Simulation summary

## YSbO<sub>4</sub> (P2/c)
PW91 results
energy of formation: -2.41 eV/atom

## B20 NiSi (P213)
LDA results
remark: doubtful: it includes the strain energy of another functional's geometry
energy of formation: -0.49 eV/atom
observed: NiSi (Pnma): formation enthalpy = -0.464 eV/atom (298 K)

## Sc<sub>2</sub>InN<sub>3</sub> (Pmmm)
MACE-MPA-0 (machine-learned potential) results
energy of formation: -1.19 eV/atom

## GaBAs<sub>2</sub> (R3m)
SevenNet-0 (machine-learned potential) results
energy of formation: 0.00 eV/atom

## demicheleite-(I) (BiSI) (Pnma)
GGA-PBEsol results
energy of formation: -0.53 eV/atom
observed: formation enthalpy = -121.2 kJ/mol, or -0.4187 eV/atom (powder, 298 K, EMF with an ionic-liquid electrolyte)

## YScInN<sub>3</sub> (I4mm)
GGA-PBEsol results
energy of formation: -1.22 eV/atom

## Ti3Ta2NbC6 (P2/m)
GGA-PBEsol results
energy of formation: -0.85 eV/atom

## Cs<sub>2</sub>TlGaCl<sub>3</sub>F<sub>3</sub> (R3m)
GGA-PBE results
energy of formation: -1.75 eV/atom

## SnGe<sub>2</sub>Sb<sub>6</sub>S<sub>3</sub>Te<sub>9</sub> (Cm)
LDA results
remark: doubtful: it includes the strain energy of another functional's geometry
energy of formation: -0.17 eV/atom

## CrFeB<sub>8</sub> (P2/m)
GGA-PBE results
energy of formation: -0.24 eV/atom

## LaBiO<sub>2</sub>I<sub>2</sub> (P4mm), freestanding sheet, 1 monolayer
PBE+D3(BJ) results
energy of formation: -2.01 eV/atom

## NbSe<sub>2</sub> (R-3m)
r²SCAN+rVV10 results
remark: doubtful: it includes the strain energy of another functional's geometry
energy of formation: -0.94 eV/atom

## GePbSi<sub>2</sub>C<sub>3</sub>Sn (Pm)
LDA results
energy of formation: 0.62 eV/atom

## Tl<sub>4</sub>SeS<sub>3</sub> (Fmm2)
PET-OMat-S (machine-learned potential) results
energy of formation: -0.24 eV/atom

## InGaNSb (R3m)
GGA-PBE results
remark: doubtful: it includes the strain energy of another functional's geometry
energy of formation: 0.10 eV/atom

## ZrSnS<sub>2</sub>Se<sub>2</sub> (Pm)
MACE-MPA-0 (machine-learned potential) results
remark: doubtful: it includes the strain energy of another functional's geometry
energy of formation: -0.84 eV/atom

## Na<sub>4</sub>Fe<sub>2</sub>ZnCdAs<sub>4</sub> (I-42m)
MACE-MPA-0 (machine-learned potential) results
remark: not the ground state
energy of formation: -0.23 eV/atom

## HfSSe (C2/m), freestanding sheet, 1 monolayer
GGA-PBE results
remark: doubtful: it includes the strain energy of another functional's geometry
energy of formation: -1.52 eV/atom

## ScHfZr<sub>3</sub>AlN<sub>2</sub> (P3m1)
GGA-PBEsol results
energy of formation: -1.09 eV/atom

## Sc<sub>2</sub>InAl<sub>2</sub>N<sub>5</sub> (R-3m)
vdW-DF-C09 results
remark: doubtful: it includes the strain energy of another functional's geometry
energy of formation: -1.54 eV/atom

## cubic Laves phase HfNi<sub>2</sub>
GGA-PBEsol results
energy of formation: -0.50 eV/atom

## HfTaTi<sub>2</sub>O<sub>8</sub> (C2/m)
LAK results
remark: doubtful: it includes the strain energy of another functional's geometry
energy of formation: -3.44 eV/atom

## WC-type TaC
GGA-PBEsol results
energy of formation: -0.26 eV/atom
observed: TaC (rock-salt, Fm-3m): formation enthalpy = -144.8 kJ/mol (298 K)

## MnCo<sub>2</sub> (P-3m1)
GGA-PBEsol results
energy of formation: 0.05 eV/atom

## Ga2AlInO6 (Cm)
PBEsol+D3(BJ) results
remark: doubtful: it includes the strain energy of another functional's geometry
energy of formation: -2.11 eV/atom

## beta-Ga<sub>2</sub>O<sub>3</sub>
GGA-PBE results
remark: doubtful: it includes the strain energy of another functional's geometry
energy of formation: -1.76 eV/atom
observed: formation enthalpy = -1090 kJ/mol

## MgHgZnS3 (P3m1)
PET-MAD-S 1.6 (machine-learned potential) results
energy of formation: -0.94 eV/atom

## Co<sub>2</sub>NiSi<sub>6</sub> (Immm)
SevenNet-0 (machine-learned potential) results
energy of formation: -0.46 eV/atom

## Mg3Br5Cl, sheet
PET-MAD-S 1.6 (machine-learned potential) results
energy of formation: -1.88 eV/atom

## SnPb3Se2Te2 (C2/m)
PET-OMat-S (machine-learned potential) results
energy of formation: -0.45 eV/atom

## Al5InGa2P2As6 (Pm)
r²SCAN results
remark: doubtful: it includes the strain energy of another functional's geometry
energy of formation: -0.57 eV/atom

## BN (P-6m2)
LDA results
energy of formation: -1.51 eV/atom
observed: BN (phase not stated): formation enthalpy = -248.3 kJ/mol (298 K)